With r2SCAN+rVV10, we obtain for tetragonal Cd2SiTe4 (No. 82) a V/N of 32.3 Å³ per atom.

With r²SCAN, we obtain for orthorhombic AlZn2CuPd2 (No. 26) a formation energy per atom of -0.51 eV atom⁻¹.

With r²SCAN, we obtain for monoclinic iron(II) oxide (No. 12) an elastic shear modulus of 41 GPa and a modulus of elasticity of 114 GPa. As measured, FeO (cubic, Fm-3m) has a shear modulus of 46.8 GPa (single crystal, isotropic average, zero-pressure intercept of linear fit below 4.7 GPa, GHz ultrasonic interferometry).

With r²SCAN, we obtain for rhombohedral platinum(II) iodide (No. 148) a compression modulus of 9 GPa.

With r2SCAN+rVV10, we obtain for Cs4ZnBeSn2Te8 (Cc) an elastic shear modulus of 8 GPa and a modulus of elasticity of 20 GPa.

With HSE, we obtain for tetragonal Ga2ZnGeN4 (No. 82) a theoretical E_g (direct) of 2.87 eV and a theoretical energy gap including spin-orbit interaction of 2.87 eV. In experiments on Ga2ZnGeN4 (alloy, P63mc), the band gap is 3.02 eV.

With r2SCANh, we obtain for orthorhombic GaSi4As (No. 19) a theoretical E_g (direct) of 1.47 eV.

With r2SCAN+rVV10, we obtain for the (20-1) monoclinic yttrium pyrogermanate surface (No. 12) a surface energy γ of 1.22 J/m2.

With r²SCAN, we obtain for monoclinic Ca2Rb10O7 (No. 5) a density ρ of 3.55 g/cc, a ΔE vs. competing phases of 91 meV/atom and a cohesive energy of the solid of 3.08 eV atom⁻¹.

Calculations on monoclinic Ni3Ge4 (No. 12) with r²SCAN yield a magnetic moment of 0.00 μB per atom.

With r²SCAN, we obtain for HoVB4 (Cmmm) (remark: 4f moments left out) a magnetic moment of 0.00 μB per atom.

With HSE, we obtain for cubic Al5Sc3O12 (No. 230) a theoretical energy gap of 5.84 eV.

Calculations on rhombohedral zinc indium sulfide (No. 160) with a photodiode's simulation (drift-diffusion, with HSE06's gap and carriers and r2SCAN+rVV10's spectrum) yield a photodiode 3 dB bandwidth of 6.21 GHz, a bandwidth-efficiency product (BEP) of 3.20 GHz, a saturation current density J_sat of 2473.2 A/cm² and a quantum efficiency under 940 nm illumination of 52 %.

Calculations on hexagonal SnCoSc (No. 189) with r²SCAN yield a maximum local magnetic moment of 1.22 μ_B, a μ_0M of 0.00 T, a magnitude of the spin polarisation P at the Fermi energy of 0.00 % and a min(E_non-FM) − E_FM of -10 meV per magnetic atom.

With r²SCAN, we obtain for tetragonal SnHfGeO6 (No. 102) a compression modulus of 227 GPa.

With r²SCAN, we obtain for Cs3MgTiBr9 (P6322) a theoretical Kane energy parameter of the lowest vertical band-to-band transition of 0.00 eV.

Calculations on trigonal Ga2HgTe2 (No. 164) with HSE yield a theoretical energy gap of 0.27 eV.

Calculations on trigonal Tl2Zr3HfC2 (No. 156) with r²SCAN yield a V/N of 18.4 Å³ per atom.

With r2SCAN+U, we obtain for Na3Ni2SbO6 (C2/m) a compression modulus of 119 GPa.

With r²SCAN, we obtain for the (112) surface of Ta5Al3 (P-4m2) a surface energy γ of 2.18 J/m2.

With r2SCAN+U, we obtain for 2H-CoCuO2 a magnetic moment of 0.00 μB per atom.

Calculations on the (10-14) rhombohedral Al2PdCuO4 surface (No. 166) with r²SCAN yield a surface energy γ of 1.20 J/m2.

With HSE06 with independent particles, at long wavelengths, we obtain for rhombohedral OsCrPb2O6 (No. 148) (wavelength: 193) a static refractive index (HSE06, independent-particle approximation) of 2.59 and a HSE06 independent-particle birefringence in the long-wavelength limit of 0.023.

With r2SCAN, from the optical spectrum, we obtain for orthorhombic W3O8 (No. 65) a conduction-electron plasma energy of 3.89 eV.